Computed values

[DFT-PBEsol] Li2NiW2O8 in P-1: largest atomic spin magnetic moment = 1.520 Bohr magnetons [measured: ordered moment = 1.8 μB (for Ni, at 1.5 K, by neutron diffraction, on a powder)]
[hybrid DFT (HSE06)] In2Os2O7 in Fd-3m, on the lattice of Bi2Os2O7: largest atomic spin magnetic moment = 1.690 Bohr magnetons
[DFT-PBEsol] Eu1 Pb1 Se1 Te1 in R3m, no. 160, (0001) in-plane biaxial strain of -0.75%: largest atomic spin magnetic moment = 6.613 Bohr magnetons, strain energy per atom = 0.725 meV atom⁻¹, average of the two in-plane principal stresses (tension taken as positive) = -0.462 GPa
[PBE+U] Cr1 Ge2 O20 Sn7 in C2/m, no. 12: largest atomic spin magnetic moment = 2.170 Bohr magnetons
[DFT-PBE] Ag1 Cr1 Se4 Zr1 in P2/m, no. 10: largest atomic spin magnetic moment = 2.758 Bohr magnetons
[BLYP] LiFePO4 in Pnma (remark: not the ground state): largest atomic spin magnetic moment = 3.607 Bohr magnetons [measured: ordered moment = 3.8 μB (olivine, for Fe, neutron diffraction)]
[rev-vdW-DF2] Bi2 Mn1 Te4 in R-3m, no. 166: largest atomic spin magnetic moment = 4.163 Bohr magnetons [measured: ordered moment = 4.04 μB (for Mn, 10 K, neutron powder diffraction)]
[DFT-PBEsol] Fe1 La2 O6 Ti1 in P4/mmm, no. 123 (remark: doubtful): largest atomic spin magnetic moment = 1.364 Bohr magnetons
[DFT-PBE] MnGa2Se4 (manganese gallium selenide) in I-42m, no. 121 (remark: not the ground state): largest atomic spin magnetic moment = 4.206 Bohr magnetons [measured: MnGa2Se4 (I-4): ordered moment = 4.8 μB (for Mn, neutron powder diffraction at 4.2 and 3 K)]
[PBE+U] Lu3Eu2Si3 in P63/mcm: largest atomic spin magnetic moment = 6.710 Bohr magnetons
[DFT-PBE] O8 Ti3 V1 in Cm, no. 8, (001) in-plane biaxial strain of +1%: largest atomic spin magnetic moment = 0.702 Bohr magnetons, strain energy per atom = 1.800 meV atom⁻¹, average of the two in-plane principal stresses (tension taken as positive) = 2.505 GPa
[DFT (LDA)] Ga1 Ru3 in P6_3/mmc, no. 194: largest atomic spin magnetic moment = 0.000 Bohr magnetons